DFT results

compound	space group	experimental value	functional	bulk modulus [GPa]
rutile titanium(IV) oxide	P4₂/mnm, no. 136	bulk modulus 206 GPa (rutile)	vdW-DF2	195
alpha-scandium	-	bulk modulus 56.7 GPa (α, hcp, 300 K)	revPBE+D3	58
alpha-tristrontium phosphate	R3̄m, no. 166	bulk modulus 89.5 GPa (powder, room-temperature synchrotron XRD in multianvil press to 20 GPa)	vdW-DF2	85
B1 potassium bromide	-	bulk modulus 15.2 GPa (NaCl type, mean cation polyhedral modulus, equals crystal's by symmetry)	RPBE	11
BGO (bismuth orthogermanate)	-	-	DFT-PBEsol	56
zinc monoselenide (ZnSe)	-	bulk modulus 62.4 GPa	PBEsol, Reuss's bound at 300 K, on the crystal relaxed again in that	63
szomolnokite (FeSO₄·H₂O)	-	bulk modulus 45 GPa (high-pressure diffraction)	DFT-PBE	45
B2 YMg	Pm-3m	bulk modulus 42 GPa (Voigt average from measured stiffnesses)	r2SCAN+D4	45